| Compound | Space group | Case | lab value | Theory | Remark | Result |
|---|---|---|---|---|---|---|
| Ge6Si5C | P3m1 | point defect Va_{Si} (q = 0) (site 5 of 5), 36 atoms/cell | - | PBEsol | - | electronic density of states near the Fermi level (within about 0.4 eV) 0.209 states/eV per atom |
| InNi6As | P4/mmm | point defect In_{As} (q = 0), 32 atoms/cell | - | PBE | - | average outward displacement of the defect's nearest neighbors 0.072 angstrom; largest atomic shift in the host crystal 0.091 angstrom |
| rock-salt ZrC | Fm-3m | (001) surface, 14.0 Å film | ZrC (Fm-3m): mean surface energy = 0.9 J/m² | rSCAN | doubtful: it includes the strain energy of another functional's geometry | surface energy σ 1.7 J/m2 |
| NiCoMoSi3 | R3m | - | - | PBEsol | - | ΔE_f -0.4 eV atom⁻¹ |
| MnCaSi | P4/nmm | (100) slab, slab thickness = 7.9 Å | - | LDA | - | net spin moment 0.7 μB/atom |
| MoHfN2 | P-6m2 | - | - | PBEsol | - | electronic density of states near the Fermi level (within about 0.4 eV) 0.533 states/eV per atom |
| zinc blende GaAs | F-43m | - | formation enthalpy = -74 kJ/mol (zincblende) | PBE | - | ΔE_f -0.3 eV atom⁻¹ |
| GePb3C3Sn | P3m1 | (11-20) surface, 7.9 Å film | - | r2SCAN+rVV10 | - | ionization energy 4.9 eV |
| hcp Mg | P63/mmc | (0001) slab, slab thickness = 5.2 Å | - | PBEsol | - | nearest-neighbor distance averaged over all atoms 3.175 angstrom; vertical distance between the film's topmost and bottommost nuclei 2.632 angstrom; smallest interatomic separation 3.175 angstrom |
| Ge3C | P-6m2 | point defect Va_{Ge} (q = 0) (site 3 of 3), in the germanium-rich limit, using a cell of 32 atoms | - | PBEsol | - | defect formation energy -0.6 eV |
| CuGaS2 | P3m1 | - | - | MACE-MPA-0 (machine-learned potential) | - | ΔE_f -0.5 eV atom⁻¹ |
| GaInTe5 | I-4 | (100) slab, slab thickness = 7.9 Å | - | HSE06@PBE | - | calculated minimum direct band gap 1.879 eV |
| Al2CuRu | P4/mmm | (110) slab, slab thickness = 6.4 Å | - | PBEsol | - | electronic density of states near the Fermi level (within about 0.2 eV) 0.442 states/eV per atom |
| NbTaYLaO8 | C2 | - | - | PBEsol | - | volume 13 Å^3/atom |
| skippenite (Bi2Se2Te) | R-3m | As substituting for Te, 1 in 7 | - | PBE+D3(BJ) | - | lattice parameter a 4.213 angstrom; c 28.90 angstrom; ⟨d⟩ from the doped site to its 6 NNs 3.047 angstrom; ΔV_atom/V_atom -1.770 % |
| MoNbS4 | P-6m2 | - | - | PBE+D3(BJ) | - | lattice parameter a 3.224 angstrom; c 11.96 angstrom |
| HfZrN2 | P-6m2 | C substituting for N, 25% C | - | WC | - | electronic density of states near the Fermi level (within about 0.4 eV) 0.262 states/eV per atom |
| Ga2Al2SnO8 | C2/m | - | - | PBE | - | lattice parameter a 12.01 angstrom; b-axis lattice constant 3.068 angstrom; c 9.607 angstrom; conventional unit cell angle β 123.5 deg |
| B27 FeB | - | (001) slab, slab thickness = 4.0 Å | - | PBE | - | surface energy σ 2.7 J/m2 |
| CdCoO2 | R-3m | (10-10) surface, 5.3 Å film | - | PBEsol | - | E_vac − E_F 4.3 eV |
| RuTiO4 | Cmmm | - | - | PBE | - | electronic density of states near the Fermi level (within about 0.2 eV) 0.554 states/eV per atom; spin polarization P close to the Fermi level -37.90 %; largest local spin magnetic moment μ_spin 0.752 Bohr magnetons |
| AlCo2 | P-3m1 | (11-20) slab, slab thickness = 5.9 Å | - | EAM (force field) | - | surface energy σ 1.6 J/m2 |
| LiGe2N3 | Cmc21 | - | band gap = 3.9 eV (powder, diffuse reflectance) | SCAN | - | calculated widest gap in the density of states around E_F 3.435 eV; calculated energy of the lowest unoccupied state relative to the highest occupied state 3.435 eV |
| LaPb2PO6 | Fm-3m | - | - | PBEsol | doubtful: the cell is unstable against strain in DFT | elastic modulus C11 279.8 GPa; elastic modulus C12 99.26 GPa; elastic modulus C44 -153.6 GPa |
| ordered Mg0.5Zn0.5Se | R3m | - | - | SevenNet-l3i5+D3(BJ) (machine-learned potential) | without LO-TO splitting | top zone-centre optical mode 291 cm^-1 |
| orthorhombic PtSi | Pnma | point defect Va_{Si} (q = 0), 32 atoms/cell | - | PBE | - | average outward displacement of the defect's nearest neighbors -0.002 angstrom; largest atomic shift in the host crystal 0.160 angstrom |
| rutile-type RuO2 | - | (001) slab, slab thickness = 9.4 Å | - | PBEsol | doubtful: it includes the strain energy of another functional's geometry | surface energy σ 1.9 J/m2 |
| Ti2LaKO6 | I-42m | (100) slab, slab thickness = 5.5 Å | - | PBEsol | - | ionization energy 5.1 eV |
| In2MgS4 | I41/amd | - | - | PBEsol | - | lattice parameter a 7.603 angstrom; c 10.74 angstrom |
| W2TeSe3 | P3m1 | - | - | LDA | doubtful: it includes the strain energy of another functional's geometry | enthalpy of mixing ΔH_mix from the P63/mmc end members WTe2 and WSe2 22.18 meV per atom |
| TiCu6Al | Pmm2 | - | - | r²SCAN | - | calculated band-gap energy 0.0 eV |
| LiPF6 | R-3 | point defect Sn_{P}, +3% biaxial strain in the (0001) plane (indexed on the ordered cell), 1 in 4 | - | LDA | - | M_tot per cell 0.995 Bohr magnetons; largest local spin magnetic moment μ_spin 0.063 Bohr magnetons |